Calculations on SeO2 (space group P2_12_12_1) (+3.6% shear strain between [100] and [001]) with rev-vdW-DF2 (remark: doubtful) yield a harmonic mean of the directional hole effective masses of 3.484 m_0.
Calculations on CrFe5Cu2 (space group I4/mmm) with MACE-MPA-0 (machine-learned potential) yield a cell volume per atom of 11.7 A^3/atom.
With G0W0+BSE, we obtain for RbCaH3 (space group Pm-3m) a ground-state direct-exciton binding energy of 0.667 eV, a lowest dipole-allowed exciton energy of 5.261 eV and a refractive index at 589 nm including excitonic effects of 1.816.
Calculations on BaYLiTe3 (space group P2_1/m) with evGW0@r2SCAN yield a calculated direct band gap of 1.995 eV.
With r2SCAN, we obtain for Co3Al2Si (space group P4/mmm) (spins alternating (110) planes) a net magnetization of 0.00 μ_B/atom.
With PBEsol, we obtain for Cu7Cd (space group Fm-3m) (+0.75% uniaxial strain along [001]) a density of states N(E) averaged over approximately E_F ± 0.2 eV of 0.313 states/eV per atom, an E_strain of 0.132 meV atom⁻¹ and a stress along the uniaxial loading direction (positive for tension) of 0.507 GPa.
With HSE06, we obtain for Ru2CoNiAl4 (space group P4mm) a formation energy per atom of -0.73 eV per atom.
Calculations on MoSe3 (space group P2_1/c) with PET-MAD-S 1.6 (machine-learned potential) yield a cell volume per atom of 22.6 A^3/atom.
With r2SCAN, we obtain for Mg2Cd2HgTe5 (space group Cm) (-2% biaxial strain in the (001) plane) an a of 14.96 Å, a b of 4.531 Å, a lattice parameter c of 11.36 Å, a density ρ of 5.420 g/cm³, an average nearest-neighbor distance of 2.792 Å and a smallest first-neighbour distance of cadmium of 2.818 Å.
Calculations on ordered CdS0.5Se0.25Te0.25 (space group P3m1) (-1% uniaxial strain along [0001]) with LDA yield a cell volume per atom of 27.3 A^3/atom.
Calculations on V3Nb3Ge2Si (space group P-62m) (at 10 GPa) with r2SCAN yield a net magnetization of 0.41 μ_B/atom.
With HISS, we obtain for PuSi2 (space group P6/mmm) (remark: not the ground state) a net magnetization of 1.56 μ_B/atom.
Calculations on Pb3HgS2Se2 (space group R3m) with HSE06 yield a calculated direct band gap of 0.901 eV.
With r2SCAN, we obtain for A15 Ti3Ir (+2% uniaxial strain along [001]) a density of states N(E) averaged over approximately E_F ± 0.2 eV of 1.219 states/eV per atom, an E_strain of 0.550 meV atom⁻¹ and a stress along the uniaxial loading direction (positive for tension) of 1.014 GPa.
With HSE06, we obtain for Sr2Ge3O8 (space group C2/m) an effective mass of electrons of 0.37 m_0.
With PBEsol, we obtain for Ti2W2Co2NiPt (space group Cmmm) (-0.5% biaxial strain in the (001) plane) a calculated band gap of 0.00 eV.
Calculations on SrSbS4 (space group P-1) (+3% biaxial strain in the (001) plane) with AK13 yield a calculated band gap of 1.62 eV.
Calculations on BaSbTe2F (space group P4/mmm) with PBEsol yield a bulk elastic modulus of 49 GPa.
Calculations on SnCd5Se3TeS2 (space group Cm) (on the lattice of SnGe5Se3TeS2) with PBEsol yield a density of states N(E) averaged over approximately E_F ± 0.4 eV of 0.120 states/eV per atom.
With HSE06, we obtain for Ni8Bi2P (space group Immm) a calculated band gap of 0.00 eV.
With SCAN, we obtain for BaAl2ZrO6 (space group R32) (remark: doubtful: it includes the strain energy of another functional's geometry) a formation energy per atom of -3.26 eV per atom.
With rMS-RPBEl, we obtain for YReNi4 (space group F-43m) a cell volume per atom of 13.5 A^3/atom.
As measured, unstrained MnGeO3 (Pbca) has a volume of 12.20 Å³/atom (diffraction). Calculations on ilmenite-type MnGeO3 (space group R-3) (-1.5% biaxial strain in the (0001) plane) with PBEsol yield a cell volume per atom of 10.3 A^3/atom.
Calculations on Y3Fe2Au (space group P4/mmm) with PET-OMat-S (machine-learned potential) yield a Voigt–Reuss–Hill shear modulus of 29.57 GPa, a polycrystalline Young's modulus (Hill) of 78.03 GPa, a stiffness matrix element C11 of 107.8 GPa, a stiffness matrix element C12 of 51.07 GPa, a stiffness matrix element C13 of 53.27 GPa and a stiffness matrix element C33 of 118.8 GPa.
With PBEsol, we obtain for MgHgGe2P4 (space group I-4) (-1.2% uniaxial strain along [001]) an effective mass of electrons of 0.11 m_0.
Calculations on HgSnSTe (space group I-4m2) with PET-OMat-S (machine-learned potential) yield a cell volume per atom of 27.3 A^3/atom.
Calculations on ordered Sr0.5Ca0.5RuO3 (space group P4/mmm) (on the lattice of SrCaSn2O6) with PBEsol yield a calculated band gap of 0.00 eV.
With PBEsol, we obtain for ordered In0.25Ga0.375Al0.375As (space group P3m1) (-2.4% biaxial strain in the (10-10) plane, other dimensions held) (remark: doubtful: two programs disagree under PBEsol) an E_strain of 15.22 meV atom⁻¹.
Experimentally, unstrained RbVBr3 (P63/mmc) has a = 7.408, c = 6.28 Å (diffraction). With r2SCAN, we obtain for RbVBr3 (space group P6_3/mmc) (-0.75% uniaxial strain along [1-100]) an a of 7.417 Å, a lattice parameter c of 6.457 Å, a density ρ of 4.041 g/cm³, an average nearest-neighbor distance of 2.855 Å, a smallest first-neighbour distance of vanadium of 2.642 Å and a longest V bond length in the first coordination shell of 2.644 Å.
Calculations on ordered Mo0.5W0.5TlO4 (space group Cmmm) with rMS-RPBEl (remark: doubtful: it includes the strain energy of another functional's geometry) yield an E − E(Immm ordering) of 1.721 meV atom⁻¹.
With rVV10, we obtain for Ti2ZrSe2Te4 (space group P3m1) (-1.6% biaxial strain in the (0001) plane) a density of states N(E) averaged over approximately E_F ± 0.2 eV of 0.725 states/eV per atom, an E_strain of 4.443 meV atom⁻¹ and an average of the two in-plane principal stresses (tension taken as positive) of -1.395 GPa.
Calculations on InAl2N2As (space group P3m1) (on the lattice of InAl2N2P) with r2SCAN yield a density of states N(E) averaged over approximately E_F ± 0.2 eV of 0.086 states/eV per atom.